PET-MAD-S 1.6 (machine-learned potential) run on anti-CdCl2-type Cs2O in R-3m (remark: doubtful: it relaxed to a cell whose proportions differ from the given one's by over 8%) finished: cell volume per atom = 32.8 A^3/atom; vs experiment: volume 33.10 Å³/atom (diffraction)
revPBE run on tetragonal ScNbO4 in P-4m2 (remark: doubtful) finished: effective mass of electrons = 0.63 m0
DFT-PBE run on monoclinic ScGaO3 in Cm, -2.4% (010) biaxial strain finished: energy relative to the unstrained structure = 13.21 meV atom⁻¹, average in-plane stress (tensile positive) = -7.711 GPa
DFT-PBE run on trigonal NbTa2O6 in P-3m1 finished: lattice constant a = 3.627 angstrom, lattice parameter c = 8.202 angstrom, crystal density = 9.789 g/cc, mean nearest-neighbour (NN) spacing = 2.101 angstrom, shortest Ta nearest-neighbour distance = 2.036 angstrom, longest Ta–neighbour distance in the first coordination sphere = 2.222 angstrom
DFT-PBEsol run on Cs2VPbBr6 in Fm-3m finished: modulus of rigidity (Hill average) = 12.42 GPa, Hill-averaged Young's modulus = 32.40 GPa, single-crystal elastic constant C11 = 59.42 GPa, single-crystal elastic constant C12 = 11.61 GPa, single-crystal elastic constant C44 = 7.76 GPa, maximum local spin moment = 2.561 μB
DFT-PBEsol run on monoclinic NaMgBO3 in C2/c finished: K0 = 100 GPa
PET-OMat-S (machine-learned potential) run on orthorhombic GeSiO3 in Amm2 finished: minimum optical phonon frequency ω_min at the Γ point (imaginary modes negative) = -59.78 1/cm
DFT (r2SCAN) run on orthorhombic Tl2VO3 in Pnma finished: calculated Eg sampled on the k-grid (possibly larger than the full-zone gap, set to 0 when less than 0.1 eV) = 0.55 eV
DFT (LDA) run on tetragonal FePtPd6 in P4/mmm, constrained to the FePtNi6 lattice finished: net magnetization = 0.46 Bohr magnetons per atom
PET-OMat-S (machine-learned potential) run on tetragonal Ba3HfNb2O9 in P4/mmm, at 3 GPa finished: cell volume per atom = 14.2 A^3/atom
PET-MAD-S 1.6 (machine-learned potential) run on orthorhombic In2TeS in Pmn21 finished: cell volume per atom = 29.3 A^3/atom
DFT (LDA) run on cubic Co5O8 in F-43m finished: net magnetization = 0.38 Bohr magnetons per atom
revPBE run on cubic IrAl3 in Pm-3m (remark: doubtful) finished: mean Fermi speed = 9.370 10⁵ m/s
DFT-PBEsol run on rhombohedral InGa4PSb4 in R3m finished: lattice constant a = 4.288 angstrom, lattice parameter c = 52.74 angstrom, crystal density = 5.407 g/cc, mean nearest-neighbour (NN) spacing = 2.604 angstrom, shortest In nearest-neighbour distance = 2.537 angstrom, longest In–neighbour distance in the first coordination sphere = 2.737 angstrom
revPBE+D3(BJ) run on tetragonal AgBiSe2 in I41/amd finished: ΔE (vs. P4/mmm phase) = -54.36 meV atom⁻¹
GW (G0W0@PBE) run on rhombohedral CaPbF4 in R-3m, +2% (0001) biaxial strain finished: calculated bandgap energy = 7.07 eV
PBE+D3(BJ) run on orthorhombic HfZrF8 in C222 (remark: doubtful) finished: hole effective mass mh* harmonically averaged over directions = 4.814 m0
DFT (r2SCAN) run on simple cubic Sb, at 1 GPa finished: K0 = 69 GPa; vs experiment: Sb (trigonal, R-3m) at ambient pressure: bulk modulus 38.7 GPa (single crystal, 298 K, Reuss value from single-crystal elastic constants)
DFT-PBEsol run on 24R-ZnS, uniaxially strained by +1% along [0001] finished: lattice constant a = 3.779 angstrom, lattice parameter c = 75.06 angstrom, crystal density = 4.184 g/cc, mean nearest-neighbour (NN) spacing = 2.323 angstrom, shortest S nearest-neighbour distance = 2.322 angstrom, longest S–neighbour distance in the first coordination sphere = 2.334 angstrom; vs experiment: unstrained ZnS (21R, R3m): a = 3.82, c = 65.52 Å; unstrained ZnS (wurtzite 2H, P63mc): density 4.09 g/cm³ (X-ray density)
DFT-PBE run on rhombohedral ZnSnBi2 in R3m finished: ΔEf = 0.07 eV/atom
DFT (LDA) run on orthorhombic SnGeSi4 in Imm2, -2.25% (001) biaxial strain finished: energy relative to the unstrained structure = 10.47 meV atom⁻¹, average in-plane stress (tensile positive) = -3.449 GPa
RPBE run on monoclinic Y2ScAlN4 in P2/m finished: modulus of rigidity (Hill average) = 104.2 GPa, Hill-averaged Young's modulus = 258.4 GPa, Poisson's ratio (Hill) = 0.240, longitudinal sound speed in the polycrystalline material = 7.801 km s⁻¹, isotropic aggregate VS = 4.564 km s⁻¹
PET-OMAD-S+D3(BJ) (machine-learned potential) run on trigonal CdCl2 in P-3m1 finished: cell volume per atom = 23.3 A^3/atom; vs experiment: CdCl2 (R-3m): volume 24.94 Å³/atom (diffraction)
PBE+D3(BJ) run on orthorhombic SrHgPBr in Pmm2, uniaxially strained by +2% along [010] finished: energy relative to the unstrained structure = 1.795 meV atom⁻¹, axial stress under uniaxial loading (tensile positive) = 0.998 GPa